Calculated properties

At the r2SCAN+rVV10 level, Ru$_{2}$BaO$_{6}$ in F222, No. 22 shows a spin polarisation of the current along its most favourable direction of 0.0 %, a largest altermagnetic splitting between spin-up and spin-down bands of 0.00 eV, a mean altermagnetic band splitting of 0.000 eV and a stabilization energy of the best altermagnetic state over the best non-altermagnetic state of -121.3 meV per magnetic atom. According to DFT-r2SCAN, CrS in P4/nmm, No. 129 has a magnetic moment per atom of 0.0 μB/atom. According to DFT-r2SCAN, HgLiCsS$_{2}$ in Cmme, No. 67 has a magnetic moment per atom of 0.0 μB/atom. In experiments on NaNO3 (R-3c), the formation enthalpy is -466.68 kJ/mol (298 K). At the DFT-PBE level, nitratine (NaNO3) in R-3c shows a heat of formation of -0.9 eV atom⁻¹. According to r2SCAN+U+rVV10 fit to orders, Monte Carlo, MnNiRb$_{2}$Br$_{6}$ in Fm-3m, No. 225 (transition: Curie) has a Curie temperature from exchange parameters fitted to energies of magnetic configurations of 237 K. According to r2SCAN+U, MoAgO$_{2}$F$_{4}$ in P-1, No. 2 has a ρ of 4.42 g cm⁻³ and a decomposition energy (negative if stable) of 2 meV atom⁻¹. As measured, NiO (Fm-3m) has a volume of 9.12 Å³/atom (diffraction). At the r2SCAN+U level, NiO in P6$_{3}$/mmc, No. 194 shows a cell volume per atom of 9 Å³ per atom. At the r2SCAN+rVV10 level, MgSiO$_{6}$H$_{6}$ in P1, No. 1 shows a magnetic moment per atom of 0.0 μB/atom. According to DFT-r2SCAN, Mg$_{2}$LiF$_{5}$ in Cc, No. 9 has a cell volume per atom of 11 Å³ per atom. Measurements on Bi2O5Se (Aem2) find a volume of 15.91 Å³/atom (293 K, diffraction). At the DFT-r2SCAN level, Bi$_{2}$O$_{5}$Se in Cc, No. 9 shows a cell volume per atom of 15 Å³ per atom. According to r2SCAN+rVV10, Gd$_{3}$NaAs$_{2}$S$_{2}$ in R-3m, No. 166 has a calculated band gap of 0.1 eV. At the DFT-r2SCAN level, LaCo2Al2 in I4/mmm shows a heat of formation of -0.3 eV atom⁻¹. According to r2SCAN+rVV10, LiRbSb$_{2}$O$_{6}$ in R-3, No. 148 has a heat of formation of -1.8 eV atom⁻¹. At the r2SCAN+U level, MnMgHF$_{3}$ in Cc, No. 9 shows a maximum atomic magnetic moment μ$_{max}$ of 3.92 μ_B, a saturation magnetic polarisation J$_{s}$ of 0.00 T and a ferromagnetic stabilization energy relative to the lowest competing magnetic order of -26.6 meV per magnetic atom. According to r2SCAN+rVV10, La2RuI2 in P-3m1 has a ρ of 6.09 g cm⁻³, a decomposition energy (negative if stable) of 190 meV atom⁻¹ and an E$_{coh}$ per atom of 4.61 eV atom⁻¹. According to DFT-r2SCAN, PdTlRb$_{2}$Cl$_{5}$ in Cmcm, No. 63 has a ρ of 4.26 g cm⁻³, a decomposition energy (negative if stable) of 65 meV atom⁻¹ and an E$_{coh}$ per atom of 3.04 eV atom⁻¹. According to DFT-r2SCAN, EuNi5H4 in Cmmm has a bulk modulus K of 132 GPa. At the r2SCAN+rVV10 level, Th$_{2}$CuTe$_{6}$ in Pm, No. 6 shows a ρ of 7.65 g cm⁻³, a decomposition energy (negative if stable) of 17 meV atom⁻¹, an E$_{coh}$ per atom of 4.56 eV atom⁻¹ and a density of states at the Fermi level of 0.10 per eV per atom. At the DFT-PBE level, CrMnLiS$_{4}$ in Imma, No. 74 shows a heat of formation of -0.8 eV atom⁻¹. At the DFT-r2SCAN level, Sr2MnReO6 in P21/c shows a heat of formation of -2.5 eV atom⁻¹. According to DD-r2SCANH with spin-orbit coupling, YRbS$_{2}$ in R-3m, No. 166 has an E$_{g}$^dir − E$_{g}$ (DD-r2SCANH) of 0.75 eV. At the r2SCAN+rVV10 level, HgAgTeCl in P4/nmm, No. 129 shows a heat of formation of -0.3 eV atom⁻¹. According to r2SCAN+U, CoRaO$_{3}$ in P6$_{3}$/mmc, No. 194 (remark: the magnetic order is undecided) has a magnetic moment per atom of 0.0 μB/atom. According to DFT-r2SCAN, MoTiLaSrO$_{6}$ in P-1, No. 2 has a maximum atomic magnetic moment μ$_{max}$ of 1.41 μ_B, a saturation magnetic polarisation J$_{s}$ of 0.00 T and a ferromagnetic stabilization energy relative to the lowest competing magnetic order of -89.1 meV per magnetic atom. According to r2SCAN+U, NiK$_{2}$O$_{3}$ in Pnma, No. 62 has a magnetic moment per atom of 0.0 μB/atom. At the DD-r2SCANH with spin-orbit coupling level, CdTl$_{3}$F$_{5}$ in P4/nmm, No. 129 shows an E$_{g}$^dir − E$_{g}$ (DD-r2SCANH) of 0.38 eV. At the DFT-PBE level, Cs2BaSn4 in P21/m shows a cell volume per atom of 48 Å³ per atom. According to DD-r2SCANH with spin-orbit coupling, TiNbN3 in R-3 has a calculated band gap of 1.7 eV. At the DFT-r2SCAN level, GaMnCuO$_{4}$ in C2/c, No. 15 shows a maximum atomic magnetic moment μ$_{max}$ of 3.23 μ_B, a saturation magnetic polarisation J$_{s}$ of 0.00 T and a ferromagnetic stabilization energy relative to the lowest competing magnetic order of -2 meV per magnetic atom. According to DFT-r2SCAN, PdRhCs$_{2}$H$_{6}$ in Fm-3m, No. 225 has a magnetic moment per atom of 0.0 μB/atom. At the DFT-r2SCAN level, elpasolite-type N$_{2}$H$_{8}$NaCrF$_{6}$ shows a calculated band gap of 3.6 eV. At the DFT-r2SCAN level, PdTlSb$_{2}$O$_{8}$ in P-1, No. 2 shows a heat of formation of -1.1 eV atom⁻¹.